Formula	Symmetry	Case	Method	Remark	Result	measured
AgAu2Pt	F-43m	on the lattice of AgAu2In	PET-MAD-S 1.6 (machine-learned potential)	-	lowest optical phonon frequency at Γ (imaginary shown as negative) 54.10 cm-1	-
KScSn2O6	Amm2	at 4 GPa	DFT (r2SCAN)	-	atomic volume 12.9 Å³ per atom	-
LuLaO3	C2/m	uniaxial strain ε = +2% along [100]	DFT (r2SCAN)	-	a-axis length 13.69 Å; unit-cell edge length b 3.775 Å; unit-cell edge length c 6.507 Å; volumetric mass density 8.110 g/cm^3; average nearest-neighbor distance 2.268 Å; shortest bond length from La to its first coordination sphere 2.345 Å	-
GeSnS3Se	P3m1	-	PET-OMAD-S+D3(BJ) (machine-learned potential)	-	compression modulus 47 GPa	-
diamond (C)	-	-	optB88-vdW	without LO-TO splitting	ω_max(Γ) 1287 cm-1	highest zone-centre phonon = 1332 cm⁻¹ (diamond, single crystal, Raman)
WTaSe3Te	P3m1	-	DFT-LDA	-	DOS within ~0.2 eV of EF 0.491 states/eV per atom	-
2H-InCuO2	P6_3/mmc	-	SevenNet-l3i5 (machine-learned potential)	-	atomic volume 14.2 Å³ per atom	InCuO2 (R-3m): volume = 13.60 Å³/atom (diffraction)
Ba3NP	Pm-3m	-	DFT (PBE)	-	atomic volume 31.8 Å³ per atom	-
Te3MoO12	P4mm	on the lattice of W3MoO12	hybrid DFT (HSE06)	-	computed VBM–CBM gap 0.74 eV	-
Nb2TaNa3O9	Amm2	-	DFT (PBEsol)	-	atomic volume 12.3 Å³ per atom	-
LuBaLiTeO6	F-43m	using the LiBaPrTeO6 cell parameters	DFT (PBE)	-	computed smallest valence-to-conduction band gap at the same k-point 2.647 eV	-
InAgO	Cmme	-	PBE+U+D3(BJ)	-	DOS within ~0.4 eV of EF 0.127 states/eV per atom	-
PbBrI	R3m	+1.2% isotropic strain within the (0001) plane	rev-vdW-DF2	-	elastic strain energy 0.835 meV per atom; mean in-plane stress σ∥ (positive = tensile) 0.298 GPa	-
10H-SiC	P3m1	15 GPa	PBE0@PBE	-	computed smallest valence-to-conduction band gap at the same k-point 4.837 eV	SiC (3C, F-43m) at ambient pressure: smallest direct gap = 6.0 eV (298 K)
Sn7Ir5	I4mm	uniaxial strain ε = -1.5% along [001]	revTPSS	-	computed VBM–CBM gap 0.00 eV	-
CsRbPb2Br6	P4/mmm	-	DFT (PBE)	-	computed smallest valence-to-conduction band gap at the same k-point 1.798 eV	-
Ge3Si3P4As2	-	sheet	DFT (PBEsol)	doubtful	EA 3.98 eV	-
Ti4LaSr2LiO12	I4/mmm	-	r²SCAN0	-	computed smallest valence-to-conduction band gap at the same k-point 4.580 eV	-
NbWTi2O8	Cm	-0.5% biaxial strain in the (001) plane	DFT (PBEsol)	-	atomic volume 12.2 Å³ per atom	-
Al4Se3S	P3m1	uniaxial strain ε = -1% along [11-20]	PBE+D3(BJ)	-	lowest optical phonon frequency at Γ (imaginary shown as negative) 20.80 cm-1; average electronic part of the relative permittivity 6.582	-
MoTaS4	P-6m2	+0.5% isotropic strain within the (0001) plane	PBE+D3(BJ)	-	a-axis length 3.244 Å; unit-cell edge length c 11.99 Å; volumetric mass density 6.154 g/cm^3; average nearest-neighbor distance 2.437 Å; shortest bond length from Mo to its first coordination sphere 2.420 Å; longest center-to-vertex distance in the Mo coordination polyhedron 2.420 Å	-
Ba2SbNbO6	Amm2	-	HSE06@PBE	-	computed VBM–CBM gap 1.65 eV	-
Li3Mn3SbO8	C2/m	+3.6% biaxial strain in the (001) plane	LAK	-	maximum site-projected spin moment 4.499 μB	-
SiBr3	C2/m	-	r²SCAN+D3(BJ)	-	lowest optical phonon frequency at Γ (imaginary shown as negative) 21.42 cm-1	-